First-principles data

Within HSE03, Ga5AlN5Sb in P3m1 is found to have a calculated band gap of 0.00 eV.
FeSi-type osmium monosilicide in P213 was studied in GW (G₀W₀@PBE), where its calculated band gap equals 0.84 eV. As measured, it has a band gap of 0.34 eV (cubic).
zirconium diselenide in P21/c was studied in LDA, where its calculated band gap equals 0.27 eV. Measurements on ZrSe2 (1T, P-3m1) find a band gap of 1.1 eV.
MoCrO3S3 in Pm was studied in PBE+D3(BJ) (remark: doubtful: the gap is so narrow that the bands may be crossed or inverted), where its calculated band gap equals 0.05 eV.
Sr2RuNbO6 in I4/m (+0.75% biaxial strain in the (001) plane) was studied in HSE06, where its calculated band gap equals 0.00 eV.
YbMn2Sb2 in P-3m1 (-3% biaxial strain in the (0001) plane) was studied in r2SCAN+rVV10 (remark: 4f levels left out), where its calculated band gap equals 0.17 eV. In the lab, unstrained YbMn2Sb2 (P-3m1) shows a band gap of 0.4 eV (single crystal, thermal activation of resistance).
ordered Sn0.1Si0.4Ge0.5 in I-4 (-0.8% uniaxial strain along [001]) was studied in HSE06@PBE, where its calculated band gap equals 0.97 eV.
TiVFe2 in P4/mmm (+2% biaxial strain in the (001) plane) was studied in PBE, where its calculated band gap equals 0.00 eV.
InGa2Al2N5 in Cm was studied in LDA, where its calculated band gap equals 1.65 eV.
Cd2HfSnO6 in I4mm (at 6 GPa) was studied in PBE, where its calculated band gap equals 0.37 eV.
wurtzite zinc sulfide (+1% uniaxial strain along [0001]) was studied in GW (G₀W₀@PBE), where its calculated band gap equals 3.15 eV. When unstrained ZnS (2H, P63mc) is measured, the band gap is 3.91 eV (2 K, gap at Gamma).
Within r²SCAN, Th2SbPTe2 in P-4m2 is found to have a calculated band gap of 0.00 eV.